Simulation summary

With HSE06, we obtain for AlSiCN (#25) a computed least direct gap of 2.37 eV.

Calculations on Ca3CuAsSe2 (P63/mmc) with HSE06 yield a computed least direct gap of 2.03 eV and a computed band gap with spin-orbit coupling of 0.98 eV.

Calculations on TmBiS₃ (#198) with HSE06 (remark: 4f levels left out) yield a computed least direct gap of 2.89 eV.

With r²SCANh, we obtain for corundum-type Mg4Ta2O9 (P-3c1) a computed least direct gap of 5.77 eV, a density of 6.25 g/cm³ and an energy above competing phases of -24 meV/atom.

Calculations on Cd₃B₂S₆ (#148) with r²SCAN+rVV10 yield a computed least direct gap of 2.18 eV.

With HSE06, we obtain for SrPdO₃ (#63) a computed least direct gap of 2.13 eV.

Calculations on CuInSi₂O₆ (#15) with HSE06 yield a computed least direct gap of 2.31 eV and a computed band gap with spin-orbit coupling of 2.29 eV.

With HSE06, we obtain for BaMg₃Ga₂Ge₂O₁₀Cl₂ (#2) a computed least direct gap of 4.47 eV, a density of 4.29 g/cm³ and an energy above competing phases of 171 meV/atom.

With r²SCAN+U+rVV10, we obtain for Cu₂TaO₄ (#2) a computed least direct gap of 1.05 eV.

With HSE06, we obtain for Ba₃La₉O₁₅N (#6) a computed least direct gap of 3.15 eV and a computed band gap with spin-orbit coupling of 2.98 eV.

With HSE06, we obtain for KCa₂Ta₃O₁₀ (#2) a computed least direct gap of 4.28 eV.

With r²SCAN, we obtain for K2BiSbTe4 (R-3m) a computed least direct gap of 1.49 eV.

With HSE06, we obtain for orthorhombic GeS (Pnma) a computed least direct gap of 1.71 eV and a computed band gap with spin-orbit coupling of 1.71 eV. In the lab, GeS (Pnma) shows a smallest direct gap of 1.6 eV (single crystal, room-temperature absorption) and a band gap of 1.69 eV (orthorhombic layered, 80 K, optical absorption).

With HSE06, we obtain for Ba3Ti3O6(BO3)2 (P-62m) a computed least direct gap of 4.15 eV.

With HSE06, we obtain for Na4Li2PtAs4 (P4/mnc) a computed least direct gap of 0.73 eV.

With HSEsol, we obtain for LaTaO₄ (#33) a computed least direct gap of 4.95 eV, a density of 7.95 g/cm³ and an energy above competing phases of -52 meV/atom.

With r²SCAN, we obtain for ZnInGaON₂ (#9) a computed least direct gap of 1.05 eV.

With r²SCAN+U+rVV10, we obtain for Cu5O5N (P-1) a computed least direct gap of 1.16 eV.

Calculations on SrCu₂O₄ (#57) with HSE06 yield a computed least direct gap of 2.19 eV, a density of 5.10 g/cm³ and an energy above competing phases of 35 meV/atom.

Calculations on LuAgI4 (P2/c) with HSE06 yield a computed least direct gap of 4.18 eV, a density of 4.89 g/cm³ and an energy above competing phases of 52 meV/atom.

With HSE06, we obtain for Ca2Nd2Mn2O9 (P321) (remark: 4f levels left out) a computed least direct gap of 4.18 eV.

Calculations on Si₉C₉F (#164) with HSE06 yield a computed least direct gap of 4.22 eV.

With HSE06+D3, we obtain for Cd₄(OH)S₃Br (#11) a computed least direct gap of 2.39 eV, a computed band gap with spin-orbit coupling of 2.37 eV, a density of 4.86 g/cm³ and an energy above competing phases of 36 meV/atom.

Calculations on LiYF₄ (#88) with HSE06 yield a computed least direct gap of 10.34 eV. In experiments on it, the band gap is 10.0 eV (scheelite).

Calculations on NbSbO5 (Cc) with r²SCAN yield a computed least direct gap of 2.99 eV.

Calculations on LiGeSi₂As₃ (#62) with HSE06 yield a computed least direct gap of 1.80 eV.

With HSE06, we obtain for Zn2FeRu(P2O7)2 (P-1) a computed least direct gap of 3.46 eV.

Calculations on Li₂CaLuMgAlN₄ (#14) with HSE06 yield a computed least direct gap of 2.84 eV and a computed band gap with spin-orbit coupling of 2.82 eV.

With HSE06, we obtain for RaBaCuScO3Te (P4/nmm) a computed least direct gap of 2.08 eV and a computed band gap with spin-orbit coupling of 1.81 eV.

With HSE06, we obtain for Pb₃Sn₇O₂₀ (#65) a computed least direct gap of 1.73 eV and a computed band gap with spin-orbit coupling of 1.76 eV.

With HSE06, we obtain for BiInO3 (Pnma) a computed least direct gap of 3.24 eV.

With HSE06, we obtain for LiLa₆Al₃Se₁₄ (#143) a computed least direct gap of 3.02 eV and a computed band gap with spin-orbit coupling of 2.63 eV.